Q: What does r²SCAN+D4 give for AgGa2AsS2 [I-4m2] (at 1 gigapascals)?
A: The calculated lowest direct bandgap is 0.666 eV.

Q: What does r²SCAN give for LaSF [R-3m]?
A: The calculated lowest direct bandgap is 3.505 eV.
Experimentally, LaSF (P4/nmm) has a band gap of 2.71 eV (powder, diffuse reflectance).

Task: estimate the r²SCANh result for GaAl3N4 [Pm].
Answer: calculated lowest direct bandgap 4.892 eV
When Al0.75Ga0.25N (alloy, wurtzite, P63mc) is measured, the band gap is 5.25 eV (film, 300 K, deep-UV photoluminescence).

Q: What does GW (G0W0 from r²SCAN) give for InAl3P2Sb2 [Cm] ((001)-plane biaxial strain: +2%)?
A: The calculated lowest direct bandgap is 1.849 eV.

Task: estimate the r²SCAN+SOC result for strontium indium iodide (SrIn2I4) [C2/m] (at 4 gigapascals).
Answer: calculated lowest direct bandgap 1.899 eV

Task: estimate the r²SCAN+D3(BJ) result for CaB2ZrS3O3 [P1].
Answer: calculated lowest direct bandgap 2.720 eV

Task: estimate the OFR2 result for SnPtS2Se2 [P-3m1] ((0001)-plane biaxial strain: +1%).
Answer: calculated lowest direct bandgap 1.204 eV

Task: estimate the HSE result for Li2ZnSiSe4 [I-4].
Answer: calculated lowest direct bandgap 3.749 eV